Calculated properties

Crystal & Symmetry & Case & Method & Remark & Result & lab value \\
\hline
orthorhombic B$_2$PAs & No. 26 & +1.2% biaxial strain in the (001) plane & r2SCAN-L & - & volume 13.0 Å³/atom & - \\
Ba2ZnO2ClBr & I4mm & - & GAM & - & lowest optical phonon at the zone centre (negative if imaginary) 56.75 cm⁻¹; mean electronic relative permittivity 3.830; long-wavelength refractive index (mean over directions) 1.957; birefringence (extraordinary less ordinary index) -0.061 & - \\
tetragonal TiIr$_2$Ga & No. 123 & - & BEEF-vdW & - & density of states within about 0.2 eV of the Fermi level 0.540 states/eV per atom; mean Fermi velocity 5.163 10⁵ m/s & - \\
cubic MgCuPtAl & No. 216 & - & r²SCAN & - & density of states within about 0.2 eV of the Fermi level 0.277 states/eV per atom; mean Fermi velocity 11.20 10⁵ m/s; Drude plasma energy (mean over directions) 8.049 eV; resistivity times mean free path, ρλ (mean over directions) 8.679 10⁻¹⁶ Ω m² & - \\
rhombohedral ThOHCl & No. 166 & - & vdW-DF2 & - & formation energy -2.62 eV/atom & - \\
monoclinic Sn$_4$CO & No. 10 & - & MS0 & - & calculated band gap 0.00 eV & - \\
rhombohedral PtN$_2$O$_2$ & No. 166 & - & HLE17 & doubtful & mean electron effective mass 5.47 m_e & - \\
AuCu2SbS4 & I-42m & - & PBEsol & - & density of states within about 0.2 eV of the Fermi level 0.248 states/eV per atom; elastic constant C11 97.04 GPa; elastic constant C12 71.29 GPa; elastic constant C13 69.93 GPa; elastic constant C33 95.69 GPa; elastic constant C44 -13.69 GPa & - \\
tetragonal LaCuP$_2$ & No. 119 & - & LDA & - & density of states within about 0.2 eV of the Fermi level 0.216 states/eV per atom; mean Fermi velocity 5.062 10⁵ m/s & - \\
orthorhombic Sr$_2$Cd$_3$O$_5$ & No. 65 & - & PET-OMat-S (machine-learned potential) & - & lowest optical phonon at the zone centre (negative if imaginary) -141.3 cm⁻¹ & - \\
PdAu & C2/m & - & r²SCAN & - & calculated band gap 0.00 eV & - \\
trigonal Ru$_2$NiAl$_3$ & No. 164 & +4.5% biaxial strain in the (0001) plane & LDA & - & density of states within about 0.2 eV of the Fermi level 0.255 states/eV per atom; energy relative to the unstrained cell 64.36 meV/atom; mean in-plane stress, positive in tension 17.14 GPa & - \\
trigonal Ti$_2$S & No. 164 & - & PET-OMAD-S (machine-learned potential) & - & bulk modulus 123 GPa & - \\
trigonal Hf$_3$ZrSn$_2$C$_2$ & No. 156 & - & r²SCAN & - & resistivity from phonons at 300 K (in the basal plane) 13.50 μΩ cm; resistivity from phonons at 300 K (along c) 37.71 μΩ cm; electron-phonon coupling constant λ 0.364; electrons' mean free path at 300 K 8.969 nm & - \\
cubic aluminum arsenide & - & at 3 GPa & GFN1-xTB (tight binding) & - & volume 20.9 Å³/atom & AlAs (F-43m) at ambient pressure: volume 22.67 Å³/atom (diffraction) \\
rock-salt CaO & Fm-3m & +0.8% biaxial strain in the (111) plane & r2SCAN+D3(BJ)-ATM & - & static dielectric constant 14.1 & unstrained CaO (Fm-3m): static permittivity 11.8 (283 K, at 2 MHz) \\
tetragonal CaPd$_3$Ge & No. 99 & - & r²SCAN & - & resistivity from phonons at 300 K (in the basal plane) 11.13 μΩ cm; resistivity from phonons at 300 K (along c) 7.562 μΩ cm; electron-phonon coupling constant λ 0.173; electrons' mean free path at 300 K 22.92 nm & - \\
cubic YTiIrZn & No. 216 & - & PBEsol & doubtful: the cell is unstable against strain in DFT & elastic constant C11 177.8 GPa; elastic constant C12 108.8 GPa; elastic constant C44 -96.49 GPa & - \\
cubic Nb$_3$Sb & No. 223 & +1.2% biaxial strain in the (110) plane & r²SCAN & - & volume 18.7 Å³/atom & unstrained Nb3Sb (Pm-3n): volume 18.19 Å³/atom (diffraction) \\
MgPb2Se3 & P-3m1 & -2.4% biaxial strain in the (0001) plane & r²SCAN & - & volume 25.7 Å³/atom & - \\
tetragonal Al$_2$SbAs & No. 115 & 2 + 2 superlattice & PBEsol & - & volume 25.9 Å³/atom & - \\
monoclinic LiBaBO$_3$ & No. 12 & - & OFR2 & - & hole mass (harmonic mean over directions) 2.972 m_e & - \\
monoclinic Be$_2$Ge$_2$P$_3$Sb & No. 5 & - & HSE06 & - & calculated smallest direct gap 1.411 eV; hole mass (harmonic mean over directions) 0.217 m_e & - \\
cubic Sc$_2$IrCu & No. 225 & +2.4% biaxial strain in the (110) plane, other dimensions held & r²SCAN & without LO-TO splitting & highest zone-center phonon frequency 257 cm-1 & - \\
tetragonal Fe$_4$Cu$_5$ & No. 139 & - & r²SCAN & - & net magnetic moment 1.28 μB/atom & - \\
rhombohedral MgCdZn$_3$Te$_5$ & No. 160 & - & PBEsol & without LO-TO splitting & highest zone-center phonon frequency 279 cm-1 & - \\
monoclinic Ag$_2$HgGeS$_2$Te$_2$ & No. 5 & - & PBEsol & - & formation energy -0.14 eV/atom & - \\
rhombohedral La$_2$PtSe & No. 166 & - & LDA & doubtful & mean Fermi velocity 2.929 10⁵ m/s & - \\
rhombohedral Mg$_2$STe & No. 166 & - & PBEsol & - & calculated smallest direct gap 1.068 eV & - \\
monoclinic LaNbSe$_4$ & No. 15 & - & MACE-MPA-0 (machine-learned potential) & - & lowest optical phonon at the zone centre (negative if imaginary) 16.16 cm⁻¹ & - \\
NbCo & Pmma & - & HSE06 & - & calculated band gap 0.00 eV & - \\
trigonal SrBi$_2$S$_6$ & No. 162 & - & r²SCAN & - & volume 28.2 Å³/atom & - \\